CsCl-type MgRh (Pm-3m, cubic) / DFT-r2SCAN / volume per atom: 14.8 Å³/atom [experimental value: volume = 14.88 Å³/atom (diffraction)]
monoclinic Cs2TeI2Cl4 (C2/m, monoclinic) / r2SCAN+rVV10 / frequency of the softest optical mode at the Brillouin-zone center: 28 cm-1 / maximum phonon frequency ω_max at Γ (with NAC): 270 cm-1
hexagonal YBe2Al3 (P6/mmm, hexagonal) / DFT-r2SCAN / theoretical density: 3.28 g/cm^3 / E_hull (compound itself excluded from the hull): 157 meV/atom / cohesive energy: 3.93 eV atom⁻¹ / density of states at the Fermi level: 0.44 per eV per atom
orthorhombic barium zinc fluoride (Cmc21, orthorhombic) / DFT-r2SCAN / volume per atom: 14.8 Å³/atom [experimental value: volume = 14.72 Å³/atom (113 K, diffraction)]